DFT results

C$_{2}$H$_{6}$Cl$_{5}$TaTe in Cmc2$_{1}$, no. 36; r2SCAN+rVV10; volume per atom 17 Å^3/atom; vs experimental value: volume 17.25 Å³/atom (100 K, diffraction)
CaNiO$_{2}$ in P4/mmm, no. 123; r2SCAN-L; density of states within about 0.2 eV of the Fermi energy 0.523 states/eV per atom; mean Fermi velocity ⟨v$_{F}$⟩ 2.220 10⁵ m/s; spin polarization near the Fermi level -51.87 %; maximum local spin moment 0.192 μ_B
MgMn$_{2}$O$_{3}$ in C2/m, no. 12; PBEsol; maximum local spin moment 4.351 μ_B
Mn$_{5}$Fe$_{2}$Pt$_{3}$ in P4/mmm, no. 123; PET-OMat-S (machine-learned potential) (remark: doubtful: it relaxed to a cell whose proportions differ from the given one's by over 8%); formation enthalpy -0.1 eV atom⁻¹
Ag$_{7}$Ge in Fm$\bar{3}$m, no. 225, (001) biaxial strain, ε$_{∥}$ = +1%, ε$_{⊥}$ = 0; PBEsol; density of states within about 0.2 eV of the Fermi energy 0.277 states/eV per atom; strain energy per atom 2.204 meV/atom; mean in-plane stress σ$_{∥}$ (positive = tensile) 2.210 GPa
Nb$_{7}$Ni in Im$\bar{3}$m, no. 229, in the unit cell of V$_{7}$Ni; r2SCAN; total magnetic moment per atom 0.0 μ_B/atom
Cs$_{2}$In$_{2}$Bi$_{2}$S in I4/mmm, no. 139; HSE06; density of states within about 0.2 eV of the Fermi energy 0.361 states/eV per atom
Zn$_{2}$HgTe$_{3}$ in P1, no. 1; PBEsol; computed E$_{g}$ 0.2 eV
Ga2Al5As2Sb5 in R3m; PET-OMat-S (machine-learned potential); Hill-averaged shear modulus G$_{H}$ 30.20 GPa; VRH Young's modulus 75.79 GPa; c$_{11}$ 96.45 GPa; c$_{12}$ 31.89 GPa; c$_{13}$ 25.07 GPa; c$_{33}$ 106.4 GPa
VNiSi in P$\bar{6}$2m, no. 189; HSE06 (remark: not the ground state); total magnetic moment per atom 0.6 μ_B/atom
Tl$_{2}$GeClBr$_{3}$ in Immm, no. 71; HSE06 (remark: doubtful); imaginary refractive index (589 nm) 0.325; refractive index at 193 nm 1.522
Hf$_{5}$Cd$_{3}$ in P4/mmm, no. 123; PET-OMat-S (machine-learned potential) (remark: without LO-TO splitting); highest phonon wavenumber at q = 0 (without LO–TO splitting) 153 cm⁻¹